Calculated properties

B11 TiCu
functional: DFT-PBEsol
volume per atom: 13.8 Å³/atom
lab value: volume = 14.22 Å³/atom (diffraction)